When a neutral V$_{\mathrm{S}}$ center (site 2 of 4) in Mg1 Pb6 S7 (P-1, no. 2) (cell size N$_{atoms}$ = 28) is calculated with HSE06 hybrid DFT, the calculated largest E$_g$ near the Fermi energy is 0.795 eV and the calculated energy gap between occupied and unoccupied states is 0.795 eV.
We ran HSE06 hybrid DFT on RbAg3S2 (C2/m) and found that its calculated largest E$_g$ near the Fermi energy is 1.170 eV and its calculated energy gap between occupied and unoccupied states is 1.170 eV.
We ran r²SCANh on Pb substituting for Si (site 3 of 5) in Sn3Ge4Si5 (Pm) (1 in 10) and found that its calculated largest E$_g$ near the Fermi energy is 0.516 eV and its calculated energy gap between occupied and unoccupied states is 0.516 eV.
When Li1 O6 Sc1 Ti2 (R3, no. 146) is calculated with HISS, the calculated largest E$_g$ near the Fermi energy is 5.799 eV and the calculated energy gap between occupied and unoccupied states is 5.799 eV.
We ran GW (G₀W₀@r²SCAN) on Sr substituting for Mg in wolframite-type MgWO4 (P2/c) (12.5% Sr) and found that its calculated largest E$_g$ near the Fermi energy is 5.439 eV and its calculated energy gap between occupied and unoccupied states is 5.439 eV. In the lab, undoped MgWO4 (wolframite, P2/c) shows a band gap of 4.06 eV (direct, optical absorption).
We ran DFT (PBEsol) on Br1 Cl5 Cs2 Ge1 (I4mm, no. 107) and found that its calculated largest E$_g$ near the Fermi energy is 2.726 eV and its calculated energy gap between occupied and unoccupied states is 1.732 eV.
When a Cu$_{\mathrm{Mg}}$ center (next to 1 S and 3 Se) in Cd3 Mg2 S2 Se3 (Cm, no. 8) (sublattice concentration 1/6) is calculated with DFT-LDA, the calculated largest E$_g$ near the Fermi energy is 0.837 eV and the calculated energy gap between occupied and unoccupied states is 0.000 eV.
When Pt substituting for Zn in ilmenite-type ZnSnO3 (R-3) (1 in 8) is calculated with optB88-vdW (remark: doubtful), the calculated largest E$_g$ near the Fermi energy is 0.642 eV. As measured, undoped ZnSnO3 (R-3) has an optical gap of 3.7 eV (at an unstated temperature, by optical absorption).
When a Cu$_{\mathrm{Cd}}$ center in ordered Cd$_{0.75}$Hg$_{0.25}$S (P-43m, no. 215) (sublattice concentration 1/12) is calculated with HSE06 hybrid DFT, the calculated largest E$_g$ near the Fermi energy is 1.427 eV and the calculated energy gap between occupied and unoccupied states is 0.000 eV.
We ran ωB97X on a Se$_{\mathrm{Cl}}$ center (site 2 of 2) in rubidium chloride (RbCl) (R3m, no. 160) (sublattice concentration 1/14) (remark: doubtful) and found that its calculated largest E$_g$ near the Fermi energy is 6.623 eV. In the lab, undoped RbCl (Fm-3m) shows a band gap of 8.5 eV.
We ran HSE06 hybrid DFT on an Y$_{\mathrm{Ba}}$ center (9-fold site) in Ba3 Hf2 O7 (I4/mmm, no. 139) (sublattice concentration 1/6) and found that its calculated largest E$_g$ near the Fermi energy is 3.959 eV, its calculated energy gap between occupied and unoccupied states is 0.656 eV, its total spin magnetic moment of the cell is 1 μB and its maximum spin magnetic moment on a single atom is 0.228 μB.
We ran HSE06+D3(BJ) on a Sn$_{\mathrm{Ga}}$ center (site 1 of 8) in Ga8 S3 Se4 Te1 (P3m1, no. 156) (sublattice concentration 1/24) (remark: doubtful) and found that its calculated largest E$_g$ near the Fermi energy is 0.390 eV, its calculated energy gap between occupied and unoccupied states is 0.390 eV, its total spin magnetic moment of the cell is 1 μB and its maximum spin magnetic moment on a single atom is 0.189 μB.